[LDA] carbon (C) in No. 166: volume = 9.0 Å^3/atom; vs experimental value: C (Fd-3m): volume 5.67 Å³/atom (313 K, diffraction)
[r2SCAN+SOC] ThAl3 in P63/mmc: electronic DOS in a window of about ±0.4 eV centered on the Fermi energy = 0.451 states/eV per atom
[PBE] Li3AlGa2O6 in C2/m: hole effective mass (harmonic mean over directions) = 1.711 m0, Hill-averaged shear modulus G_H = 78.85 GPa, VRH-averaged elastic modulus E = 196.6 GPa, maximum phonon frequency at Γ (simulation cell) = 590.6 cm⁻¹, ΔE_mix vs. R-3m LiAlO2 and R-3m LiGaO2 = 7.316 meV atom⁻¹
[PBEsol] Sc2O2Se in No. 139, neutral vacant O site, 25-atom supercell, referenced to the pure elements: defect formation enthalpy ΔH_f = 5.70 eV
[PET-MAD-S 1.6 (machine-learned potential)] Al2Zr4SbP in No. 6: formation energy per atom = -0.81 eV atom⁻¹
[PBEsol] HfO2 in P42/nmc, (100) surface, 9.0 Å film: calculated E_g (direct) = 3.288 eV; vs experimental value: bulk HfO2 (phase not stated): smallest direct gap 5.9 eV
[vdW-DF2] In3Se2S in No. 8, 2D sheet, 2-layer: calculated bandgap = 1.13 eV
[PBE+D3(BJ)] BiAsSeTe2 in No. 160, 2D sheet, 3-layer (remark: doubtful): conduction band minimum below the vacuum level = 4.64 eV
[HSE06] PbSi3O8 in No. 5, neutral interstitial F, 24-atom host supercell: calculated largest eigenvalue gap in the neighborhood of the Fermi level = 3.412 eV, calculated energy gap between occupied and unoccupied states = 2.743 eV, M_tot per cell = 1 Bohr magnetons, largest single-site spin moment (m_max) = 0.583 Bohr magnetons
[LDA] bct indium (100), thickness t = 13.4 Å: electronic DOS in a window of about ±0.2 eV centered on the Fermi energy = 0.540 states/eV per atom
[PBE] Si2C3, (001) surface slab, ~8 Å thick, outermost Si replaced by Sn: electronic DOS in a window of about ±0.2 eV centered on the Fermi energy = 0.192 states/eV per atom
[PBE] PtBaSi (001) in No. 198, thickness t = 9.9 Å: workfunction = 2.99 eV
[r²SCAN] Ta3TiSi8 in C222, As substituting for Si (next to 5 Si, 3 Ta and 2 Ti), 12.5% As: length of lattice vector a = 8.641 angstrom, lattice parameter b = 8.588 angstrom, c-axis length = 4.776 angstrom, mean distance between the dopant and its 10 nearest neighbours = 2.751 angstrom, volumetric strain based on volume per atom = 2.731 %
[PBEsol] antimony arsenide (SbAs) in No. 160: volume = 24.8 Å^3/atom; vs experimental value: SbAs (R-3m): volume 25.35 Å³/atom (diffraction)
[PBE] AgCu3SO in No. 160: aggregate shear-wave velocity V_S = 1.230 km/s, θ_D from elastic constants = 161.2 K
[r²SCAN] ordered Mg0.25Zn0.75O in No. 221: θ_D from elastic constants = 593.4 K
[PBEsol] heazlewoodite (trinickel disulfide), (0001) face, thickness t = 7.0 Å: workfunction = 5.35 eV
[SevenNet-0+D3(BJ) (machine-learned potential)] CuTeBr in No. 70: volume = 25.1 Å^3/atom
[LDA] Ga2Al2AsP3 in Pm: volume = 20.6 Å^3/atom
[r2SCAN+rVV10] ZnIr2Si2 in No. 164: electronic DOS in a window of about ±0.4 eV centered on the Fermi energy = 0.288 states/eV per atom
[r2SCAN+D3(BJ)] stibnite Sb2S3 in Pnma, sheet, 2 layers: conduction band minimum below the vacuum level = 4.06 eV
[PBE] RbYS2 in R-3m, neutral S vacancy, 28-atom cell, from the pure elements (remark: doubtful): defect formation enthalpy ΔH_f = 4.72 eV
[rev-vdW-DF2] fluorite-type platinum dialuminide (110), thickness t = 12.5 Å (remark: doubtful: the k-mesh, or the interpolation on it, may be too coarse): electronic DOS in a window of about ±0.2 eV centered on the Fermi energy = 0.430 states/eV per atom
[LDA] TaHfC2 in No. 166, N-for-C substitution, 25% N substitution: electronic DOS in a window of about ±0.4 eV centered on the Fermi energy = 0.291 states/eV per atom